Computed values

## ferroelectric LiNbO3(11-20) slab, 7.7 Å thick film
r²SCAN results
mean distance to the nearest neighbour: 1.876 Å
distance between the film's outermost nuclei: 7.915 Å
shortest distance between two atoms: 1.758 Å

## PtS (P42/mmc)
r²SCAN results
volume: 18.7 Å³ per atom
lab value: volume = 18.36 Å³/atom (diffraction)

## 1T-SnSe2 (No. 164), two-dimensional crystal, 2L
MACE-MPA-0+D3(BJ) (machine-learned potential) results
cleavage energy: 0.39 J/m²

## PbFCl-type CaFCl
PET-MAD-S 1.6 (machine-learned potential) results
volume: 17.2 Å³ per atom
lab value: volume = 17.23 Å³/atom (diffraction)

## GaSe (P-6m2), sheet, 4 layers
PBE+D3(BJ) results
ionization energy: 5.19 eV
lab value: GaSe (P-6m2): ionisation energy = 5.4 eV (ultraviolet photoemission in ultrahigh vacuum)

## monoclinic In3GaN4 (No. 8)
SevenNet-l3i5 (machine-learned potential) results
volume: 14.9 Å³ per atom

## MoS2, two-dimensional crystal
HSE results
ionization energy: 6.31 eV

## Zr2S3Se (P3m1), neutral S vacancy (site 1 of 3), 24-atom cell, from the pure elements
PBE+D3(BJ) results
formation energy: 2.08 eV

## rhombohedral GeBi2Te4 (No. 166)
HSE03 results
theoretical smallest direct gap: 0.745 eV
lab value: band gap = 0.18 eV

## monoclinic KO3Cl(010) slab (No. 11), 11.2 Å thick film
r2SCAN+D3(BJ) results
ionization energy: 7.02 eV

## tetragonal Cd2MgZnTe4 (No. 82), Au replacing Cd (Au_Cd) (site 2 of 2), on 1 of 8 sublattice sites
MACE-MPA-0+D3(BJ) (machine-learned potential) results
substitution energy: 1.04 eV

## cubic KNaGeF6 (No. 216)
GGA-PBE results
volume: 15.8 Å³ per atom

## monoclinic Zn2SnSiN4 (No. 7)
PBE+D3 results
hole mass (harmonic mean over directions): 0.914 m_e

## GeSe, Sb replacing Se (Sb_Se) in a sheet, in-plane ε_xx = ε_yy = -1%, 1/16 substitution
PBE+D3(BJ) results
remark: doubtful
electron affinity: 4.27 eV

## 4H-CdI2, two-dimensional crystal, 3L
PBEsol+D3(BJ) results
electron effective mass: 0.44 electron masses

## rhombohedral InGaPAs (No. 160)
r²SCAN results
theoretical widest gap near the Fermi level: 0.551 eV
theoretical gap between filled and empty levels: 0.551 eV